compound  space group  case  method  remark  result  experimental value
TiSn3O8  Cmmm  -  r2SCAN  -  average volume per atom 11.7 Å³ per atom  -
FeIr  Pmma, orthorhombic  without spin polarization  r2SCAN  -  crystal density 16.97 g/cm³; cohesive energy per atom 5.63 eV/atom; D(E_F) 1.184 per eV per atom  -
alpha-Cu3V2O8  -  temperature: 300  PBEsol  without scattering by spins  largest eigenvalue of the κ_l tensor at room temperature (Peierls–Boltzmann equation, DFT-PBEsol) 3.24 W/(m·K); κ_l,avg (300 K, isotopically pure, BTE, PBEsol) 2.20 W/(m·K); κ_lat (a axis, 300 K, PBEsol BTE) 2.60 W/(m·K); κ_ph,b (300 K, PBEsol BTE) 1.52 W/(m·K); κ_lat,c (300 K, BTE, PBEsol) 2.48 W/(m·K)  -
Rb2CuTaTe4  Fddd, orthorhombic  -  Boltzmann equation in the hybrid HSE06  -  mean ratio of phonon linewidth to phonon frequency at room temperature from the Boltzmann equation with HSE06 force constants 11.21 %  -
ilmenite-type MnTiO3  -  -  r²SCAN+U  with a line 82% as strong at 509 cm⁻¹  position of the strongest infrared absorption line 289 1/cm  -
Sc3AsTe3  P21/m, monoclinic  -  HSE06  -  cutoff MFP giving half of the total lattice thermal conductivity at room temperature by the BTE with the HSE06 hybrid functional 36.7 nm; proportion of heat-carrying phonon scattering due to 4-phonon interactions at room temperature (Peierls-Boltzmann equation, HSE06 hybrid functional) 5.3 %  -
OsB  P-6m2  -  r2SCAN  -  bulk modulus B_0 374 GPa  bulk modulus = 431 GPa (powder)
BiRhS  P213  -  strained cells' levels (r²SCAN, without spin-orbit coupling)  -  conduction-band deformation potential 3.4 eV  -
Mg2Ge3O8  C2/m  -  G₀W₀@r²SCAN  -  computed minimum direct gap minus fundamental gap from G0W0, excluding exciton binding 0.28 eV  -
Hf3GeO8  I-42m, tetragonal  -  HSE06  -  computed E_g (direct) 6.57 eV; crystal density 9.44 g/cm³; E_hull (compound itself excluded from the hull) 16 meV atom⁻¹  -
ZrCd  P4/nmm, tetragonal  -  r2SCAN  -  bulk modulus B_0 87 GPa  -
SrSn3O2F10  C2/m, monoclinic  -  r²SCAN with independent particles and HSE06's gap, at long wavelengths  -  independent-particle birefringence Δn in the long-wavelength limit 0.040; static refractive index in the independent-particle approximation 1.53  -
TlAgCd2Se4  Cm, monoclinic  -  r²SCAN+rVV10  -  net spin moment 0.00 Bohr magnetons per atom  -
Ti4V3  R-3m, rhombohedral  (11-20) facet  PBEsol  -  surface energy γ 2.16 J m⁻²  -
Mn2VAl  Fm-3m  -  r²SCAN+DMFT at 600 K with a fixed double counting  -  T_vis of a 10 nm metal film from DMFT 16 %; band gap in the paramagnetic state (DMFT optics) 0.0 eV; ratio of DMFT to DFT optical spectral weight up to 0.5 eV 67 %; DMFT-calculated linear absorption coefficient for 5000 nm light 20.9 per μm; reflectance at a wavelength of 5000 nm from dynamical mean-field theory 79 %; DMFT solar absorptance of a flat surface 36.1 %  -
Pd2NbAl  P4/mmm, tetragonal  -  G₀W₀@r²SCAN  -  inelastic lifetime τ of 2 eV electrons in the G0W0 approximation 4.5 fs; G0W0 electron inelastic mean free path at 2 eV 2.33 nm; G0W0 electron inelastic mean free path at 5 eV 1.2 nm; hot-hole lifetime at 2 eV (G0W0) 5.5 fs; inelastic mean free path (IMFP) of 2 eV holes from G₀W₀ 3.0 nm  -
Ba2TaS4  I4/mmm  (001) surface  r²SCAN+rVV10  -  workfunction 2.84 eV  -
ZnB2C8N8  P-3m1  -  r²SCAN+rVV10  -  bulk modulus B_0 22 GPa  -
Sr2Cu3O4Cl2  I4/mmm, tetragonal  -  r2SCAN  -  E_form -1.77 eV/atom  -
ScV2Al4  I4/mmm, tetragonal  (1 1 2) facet  r2SCAN  -  surface energy γ 1.85 J m⁻²  -
Cu2CoO4  C2/m, monoclinic  -  r²SCAN+U  -  bulk modulus B_0 151 GPa  -
AlB2  P6/mmm  wavelength: 215, thickness: 10  r2SCAN  -  a* (+ red, − green) 5; b* 13; chroma 14; flat-surface absorptance averaged over the solar spectrum 23 %; luminous transmittance in daylight (10 nm film) 59 %; spectral width of the hyperbolic region 0.17 eV  -
MgZn2N2  P-3m1  -  rev-vdW-DF2  -  E_form -0.28 eV/atom  -
CrGeO4  Cmmm, orthorhombic  temperature: 300  Boltzmann equation in r²SCAN  -  mean relative phonon linewidth at room temperature (BTE, r2SCAN) 1.21 %; wave-like tunneling fraction of the lattice thermal conductivity at room temperature from the Boltzmann transport equation with r2SCAN 1.13 %  -